DFT results

MgIn2Te4 (space group I-42m) by PET-OMat-S+D3(BJ) (machine-learned potential) => V/N 34 A^3/atom
tetragonal BaWO4, +2% equibiaxial strain in (001) by DFT-r2SCAN => out-of-plane strain ε⊥ for the (001) orientation -1.979 %
CdWN2 (space group P63mc, #186) by PET-OMat-S (machine-learned potential) => C44 46.66 GPa, Poisson's ratio νH in the Hill approximation 0.292, longitudinal sound velocity vl (polycrystalline) 5.124 km/s, aggregate shear-wave velocity VS 2.777 km/s, Debye temperature ΘD from the average sound velocity 400.0 K
Ba2AlVO6 (space group Fm-3m, #225) by PET-MAD-S 1.6 (machine-learned potential) => K0 177 GPa
scheelite-type LuVO4 (space group I41/a), at 5 GPa by DFT-r2SCAN => V/N 11 A^3/atom [experimental value: LuVO4 (I41/amd) at ambient pressure: volume 12.80 Å³/atom (298 K, diffraction)]
In2S3 (space group C2/m) by DFT-HSE06 (remark: without LO-TO splitting) => highest-frequency Γ mode without LO–TO splitting 314 1/cm [experimental value: In2S3 (beta, I41/amd): highest zone-centre phonon 368 cm⁻¹ (300 K, Raman)]
Nb2Ir3Pt3 (space group Fmmm) by MACE-MPA-0 (machine-learned potential) => K0 321 GPa
Sn2ZrS4Te2 (space group P3m1, #156) by r2SCAN+rVV10 => lowest zone-center optical phonon frequency (negative if imaginary) 16.94 1/cm
Al3B2P3As2 (space group R3m, #160), +1.5% equibiaxial strain in (0001) by DFT-HSE06 => out-of-plane strain ε⊥ for the (0001) orientation -0.614 %
MgS2 (space group Pa-3), -2% biaxial strain in the (001) plane by vdW-DF3-opt2 => theoretical minimum direct band gap 2.355 eV
Zn2GeSiP4 (space group I-42m, #121) by TM => hole conductivity effective mass (directional harmonic mean) 0.249 m0
Os3As2 (space group P-3m1, #164) by rev-vdW-DF2 => V/N 16 A^3/atom
WAlO4 (space group Cmmm, #65) by DFT-r2SCAN => a 6.333 Å, unit-cell parameter b 6.635 Å, cell length c 2.827 Å, D_calc 7.682 g/cm³, mean distance to the closest neighbouring atom 1.896 Å, minimum distance from O to its nearest neighbors 1.894 Å [experimental value: WAlO4 (C2/m): density 7.69 g/cm³ (single crystal)]
LaCu2InO4 (space group P-3m1, #164), +3% equibiaxial strain in (0001) by DFT-r2SCAN => lowest zone-center optical phonon frequency (negative if imaginary) 28.28 1/cm
Zn3Al (space group C2/m, #12), +2% equibiaxial strain in (010) by DFT-HSE06 => theoretical bandgap energy 0.0 eV
AgCuHgGeSe4 (space group I-4), -1% biaxial strain in the (100) plane by DFT (LDA) => theoretical bandgap energy 0.0 eV
Cd3PI3 (space group Pm, #6) by DFT-r2SCAN => lowest zone-center optical phonon frequency (negative if imaginary) 23.85 1/cm, average ε∞ 5.078, polarization-averaged long-wavelength refractive index 2.253
Nb3Mo3Al2 (space group Pmm2, #25) by r2SCAN+D3(BJ)+SOC => formation enthalpy -0.3 eV per atom
ordered AlSb0.5As0.5 (space group P4/mmm, #123) by DFT-PBEsol => density of states within about 0.2 eV of the Fermi energy 0.517 states/eV per atom, mean Fermi velocity ⟨vF⟩ 6.294 10⁵ m/s
Rb2ZrCl4Br2 (space group I4/mmm, #139), in the Rb2TiCl4Br2 lattice by DFT-r2SCAN (remark: without LO-TO splitting) => highest-frequency Γ mode without LO–TO splitting 316 1/cm
Ba2ZnGe (space group R3m) by PET-OMat-S (machine-learned potential) => lowest zone-center optical phonon frequency (negative if imaginary) 46.61 1/cm
KRbLaYTeS3 (space group Pm) by DFT (LDA) => V/N 29 A^3/atom
CaAt2 (space group P-3m1) by rVV10 => V/N 43 A^3/atom
TiZrSnSe6 (space group R3, #146) by DFT-HSE06 => theoretical bandgap energy 0.5 eV
LaTeF (space group R-3m, #166) by PET-MAD-S 1.6 (machine-learned potential) => formation enthalpy -3.0 eV per atom
TaNb2HfN4 (space group Pmm2, #25) by PBEsol+DMFT => maximum PM-phase persistent d-shell moment 0.100 μ_B, largest instantaneous d-shell magnetic moment 1.575 μ_B, quasiparticle mass renormalization 1.061
Ga7AlS8 (space group P3m1), +1% uniaxial strain along [11-20] by r2SCAN+D3(BJ) => lowest zone-center optical phonon frequency (negative if imaginary) 15.34 1/cm
KRb3Br3ClF4 (space group Amm2, #38) by DFT-PBEsol => formation enthalpy -1.9 eV per atom
half-Heusler ZrCoAs, -1.2% equibiaxial strain in (001) by DFT-HSE06 => lowest zone-center optical phonon frequency (negative if imaginary) 222.4 1/cm
Hf2CuAl (space group Amm2) by PET-OMAD-S (machine-learned potential) => formation enthalpy -0.3 eV per atom
AlGa3N2P2 (space group P3m1, #156) by DFT-PBEsol => V/N 16 A^3/atom
ZrPd2Ga (space group P63/mmc, #194) by MACE-MPA-0 (machine-learned potential) => lowest zone-center optical phonon frequency (negative if imaginary) 61.77 1/cm